Simulation summary

With DFT-LDA, we obtain for a gold-for-silver substitution ($\mathrm{Au_{Ag}}$) in Ag-Al compound AgAl$_{6}$ (R$\bar{3}$, #148) (1 in 4) an electronic DOS in a window of about ±0.4 eV centered on the Fermi energy of 0.380 states/eV per atom.
With DFT (PBE), we obtain for Si a volume per atom of 20.4 Å³/atom. In experiments on Si (Fd-3m), the volume is 20.02 Å³/atom (298 K, diffraction).
With DFT (PBE), we obtain for Li$_{8}$SeS$_{3}$ (Pm$\bar{3}$m, #221) a volume per atom of 16.1 Å³/atom.
With EAM (force field), we obtain for the (110) facet of bcc Au (6.9 Å film) a surface energy σ of 0.81 J m⁻². Experimentally, Au (fcc, Fm-3m) has a mean surface energy of 1.4 J/m².
With optB88-vdW, we obtain for the (11$\bar{2}$0) facet of zirconium tungsten carbide ZrWC$_{2}$ (P$\bar{6}$m2, #187) (9.1 Å film) (remark: doubtful: it includes the strain energy of another functional's geometry) a surface energy σ of 2.71 J m⁻².
With HSE06@PBE, we obtain for the (11$\bar{2}$0) facet of hexagonal CdTe (4.7 Å film) a calculated band gap E$_{g}$ of 2.88 eV. In the lab, CdTe (P63mc) shows a band gap of 1.47 eV (film, UV-Vis absorption).
With HSEsol, we obtain for the (11$\bar{2}$0) facet of Pb$_{4}$SnSe$_{3}$Te$_{2}$ (R3m, #160) (8.9 Å film) a calculated band gap E$_{g}$ of 1.43 eV.
With DFT (PBEsol), we obtain for TaCo2Al (P4/mmm) an E$_{f}$ of -0.41 eV atom⁻¹.
Calculations on Sc$_{3}$GaBAl$_{3}$N$_{8}$ (Pm, #6) with PET-OMat-S (machine-learned potential) yield a volume per atom of 11.7 Å³/atom.
With DFT (PBEsol), we obtain for the Fe-W compound Fe$_{2}$W (P6$_{3}$/mmc, #194) (remark: doubtful) an a-axis lattice constant of 4.618 Å and a unit-cell parameter c of 7.648 Å. Experimentally, it has a = 4.727, c = 7.704 Å (hexagonal).
Calculations on a neutral iron-site vacancy ($\mathrm{V_{Fe}}$) (next to 8 Fe) in Mn-Fe compound Mn$_{3}$Fe$_{5}$ (Im$\bar{3}$m, #229) (32-atom cell) with DFT (PBEsol) yield an electronic DOS in a window of about ±0.4 eV centered on the Fermi energy of 1.410 states/eV per atom, a spin polarization near the Fermi level of 44.82 %, a total magnetic moment per cell of 50.88 Bohr magnetons and a largest atomic spin magnetic moment of 2.040 Bohr magnetons.
Calculations on a 2D form of ZrSeTe (P$\bar{3}$m1, #164) (3 layers) with PBE+D2 yield an electronic DOS in a window of about ±0.2 eV centered on the Fermi energy of 0.249 states/eV per atom.
With PET-OMat-S (machine-learned potential), we obtain for the Fe-Co-Ni compound FeCo$_{2}$Ni (P4/mmm, #123) a compression modulus of 174 GPa.
Calculations on the (010) facet of gallium aluminum arsenide Ga$_{2}$AlAs$_{3}$ (Imm2, #44) (18.1 Å film) with PET-OMat-S (machine-learned potential) yield a surface energy σ of 0.56 J m⁻².
Calculations on willemite-II Si$_{3}$N$_{4}$ (I$\bar{4}$3d, #220) with r2SCAN meta-GGA yield a calculated widest gap in the density of states around E$_{F}$ of 4.681 eV and a calculated E$_{LUMO}$ − E$_{HOMO}$ of 4.681 eV. Experimentally, Si3N4 (amorphous) has a band gap of 5.0 eV (298 K).
With DFT-LDA, we obtain for the Al-In compound AlIn (P4/mmm, #123) (remark: doubtful: the cell and its end members may not have kept one structure) a mixing energy relative to In and Al in the I4/mmm structure of 161.1 meV per atom.